Q: What does HSEsol give for orthorhombic CsGeI2Br (space group Pmmm, #47) (P = 1 GPa)?
A: The calculated energy band gap is 1.99 eV.

Task: estimate the DFT-PBEsol result for tetragonal ScYN2 (space group P4/mmm, #123) (+1% [110] uniaxial strain).
Answer: frequency of the lowest Γ-point optical mode (negative values denote imaginary frequencies) -147.2 cm-1

Q: What does PET-OMAD-S+D3(BJ) (machine-learned potential) give for hexagonal AlIn2B3N6 (space group P-6, #174) (remark: without LO-TO splitting)?
A: The highest-frequency Γ mode without LO–TO splitting is 1361 cm-1.

Q: What does DFT (LDA) give for trigonal SnGe6C (space group P3m1, #156) (+2% [0001] uniaxial strain)?
A: The calculated energy band gap is 0.00 eV.

Q: What does GW (G₀W₀@PBE) give for monoclinic AlAuCl4 (space group C2/m, #12)?
A: The calculated smallest valence-to-conduction band gap at the same k-point is 3.671 eV.

Task: estimate the optB88-vdW result for tetragonal PdPb2 (space group I4/mmm, #139).
Answer: near-Fermi-level density of states (DOS, window half-width ≈ 0.2 eV) 0.625 states/eV per atom and average band velocity magnitude at E_F 7.340 10⁵ m/s

Task: estimate the DFT-PBEsol result for tetragonal Co3Rh3WTa (space group P-4m2, #115).
Answer: total magnetic moment per atom 0.02 Bohr magnetons per atom

Task: estimate the DFT-PBE result for trigonal NiCoTe2 (space group P-3m1, #164) (+2% [0001] uniaxial strain).
Answer: near-Fermi-level density of states (DOS, window half-width ≈ 0.2 eV) 0.801 states/eV per atom, average band velocity magnitude at E_F 3.269 10⁵ m/s, E_strained − E_unstrained 2.495 meV per atom and uniaxial stress (tension positive) 2.173 GPa

Q: What does DFT-PBE give for orthorhombic RuFe2Mn3As3 (space group Amm2, #38) (under uniaxial strain of +1.6% in the [100] direction, other dimensions fixed)?
A: The near-Fermi-level density of states (DOS, window half-width ≈ 0.2 eV) is 0.446 states/eV per atom, the electron spin polarization in an energy window around E_F is -41.53 %, the largest atomic spin magnetic moment is 3.192 μB, the E_strained − E_unstrained is 2.050 meV per atom and the uniaxial stress (tension positive) is 3.150 GPa.

Q: What does DFT-PBEsol give for trigonal Sc2AlN3 (space group P-3m1, #164)?
A: The cell volume per atom is 10.2 Å3/atom.

Q: What does PBE+D3(BJ) give for cubic lithium hydride (space group Fm-3m, #225) (remark: without LO-TO splitting)?
A: The highest-frequency Γ mode without LO–TO splitting is 704 cm-1.
Measurements on it find a highest zone-centre phonon of 592 cm⁻¹ (zone-centre TO phonon).

Task: estimate the PET-OMAD-S (machine-learned potential) result for orthorhombic ZnCdSe2 (space group Pmn21, #31).
Answer: cell volume per atom 25.1 Å3/atom

Task: estimate the DFT-r2SCAN result for orthorhombic K2TeOF4 (space group Cmcm, #63) (P = 10 GPa).
Answer: lattice constant a 5.988 angstrom, lattice constant b 11.93 angstrom, length of lattice vector c 6.245 angstrom, crystal density 4.432 g/cm³, average nearest-neighbor distance ⟨d_NN⟩ 2.112 angstrom and shortest F–neighbor distance in the first coordination shell 2.039 angstrom
Experiment gives K2TeOF4 (Cmcm) a = 6.3, b = 13.989, c = 6.517 Å (diffraction, on the paper's own axes).

Q: What does PET-OMAD-S (machine-learned potential) give for cubic germanium (space group Ia-3, #206)?
A: The arithmetic mean of the Voigt and Reuss shear moduli is 30.14 GPa, the Young's modulus E in the Hill approximation is 77.50 GPa and the E − E(P63/mmc) is 103.6 meV per atom.
In the lab, Ge (Fd-3m) shows a shear modulus of 52 GPa (300 K, sqrt(C44(C11-C12)/2) from single-crystal constants) and a Young's modulus of 138 GPa.

Task: estimate the DFT-PBE result for wurtzite gallium monoarsenide (space group P63mc, #186) (under uniaxial strain of +3.6% in the [11-20] direction, other dimensions fixed).
Answer: E_strained − E_unstrained 10.43 meV per atom and uniaxial stress (tension positive) 3.763 GPa

Task: estimate the DFT-PBE result for tetragonal BaTiO3 (space group P4mm) (-0.75% biaxial strain in the (001) plane).
Answer: ε_zz (z normal to the (001) plane) 1.516 %

Task: estimate the DFT-PBE result for Sr2RhO2S2 (space group Imm2).
Answer: E_f -1.47 eV per atom

Task: estimate the DFT-PBE result for cubic AgYCs2F6 (space group Fm-3m, #225) ((110) plane strained biaxially by +3%) (remark: doubtful).
Answer: harmonic mean of the directional hole effective masses 2.393 m0

Q: What does DFT-PBE give for Au3PdSn4 (space group P2/m) (+2% uniaxial strain along [100])?
A: The maximum first-shell Au–neighbour separation r_max is 2.973 angstrom and the ⟨ε_⊥⟩ is -0.665 %.

Task: estimate the MACE-MPA-0 (machine-learned potential) result for tetragonal Al2GaInN4 (space group P-42m, #111) ((100) plane strained biaxially by +4.5%).
Answer: E_strained − E_unstrained 31.13 meV per atom and half-trace of the in-plane stress tensor (compression negative) 8.395 GPa

Q: What does vdW-DF give for trigonal InCu3 (space group P-3m1, #164) (in the unit cell of Ag3In)?
A: The calculated energy band gap is 0.00 eV.

Q: What does EAM (force field) give for tetragonal FePd2Co (space group P4/mmm, #123)?
A: The arithmetic mean of the Voigt and Reuss shear moduli is 58.91 GPa, the Young's modulus E in the Hill approximation is 159.9 GPa, the C11 is 236.4 GPa, the C12 is 159.7 GPa, the C13 is 167.1 GPa and the C33 is 217.0 GPa.

Q: What does DFT-PBE give for tetragonal In2PtLu (space group P4/mmm, #123)?
A: The near-Fermi-level density of states (DOS, window half-width ≈ 0.2 eV) is 0.531 states/eV per atom and the average band velocity magnitude at E_F is 7.022 10⁵ m/s.

Task: estimate the DFT (LDA) result for monoclinic In2PAs (space group Cm, #8) (+1% [100] uniaxial strain).
Answer: E_strained − E_unstrained 0.674 meV per atom and uniaxial stress (tension positive) 0.833 GPa

Task: estimate the DFT-PBEsol result for hexagonal MoTiN2 (space group P-6m2, #187).
Answer: cell volume per atom 9.6 Å3/atom

Task: estimate the DFT-PBE result for cubic LiNa3Cl4 (space group P-43m, #215).
Answer: frequency of the lowest Γ-point optical mode (negative values denote imaginary frequencies) 61.53 cm-1, mean clamped-ion dielectric constant 2.162, n_∞ (orientational average) 1.470 and birefringence (n_e − n_o) 0.000

Task: estimate the DFT-r2SCAN result for monoclinic VWZr2N4 (space group Cm, #8).
Answer: near-Fermi-level density of states (DOS, window half-width ≈ 0.2 eV) 0.391 states/eV per atom

Q: What does PW91 give for orthorhombic CoRhRuNb (space group Pmmm, #47) ((001) plane strained biaxially by +1.5%)?
A: The near-Fermi-level density of states (DOS, window half-width ≈ 0.2 eV) is 0.917 states/eV per atom and the average band velocity magnitude at E_F is 3.945 10⁵ m/s.

Q: What does DFT-PBEsol give for trigonal SnSi4C5 (space group P3m1, #156) (under uniaxial strain of +4.5% in the [11-20] direction, other dimensions fixed)?
A: The ε_s is 11.6.

Q: What does DFT-r2SCAN give for orthorhombic AlInMn4B4 (space group Cmmm, #65)?
A: The total magnetic moment per atom is 0.61 Bohr magnetons per atom.

Q: What does DFT-PBEsol give for monoclinic NiNa2O2 (space group P21/m, #11)?
A: The shortest Ni–X distance (X any atom) is 1.862 angstrom.

Task: estimate the DFT (LDA) result for tetragonal K2SnCl6 (space group P4/mnc) (-3% uniaxial strain along [001]).
Answer: calculated energy band gap 2.30 eV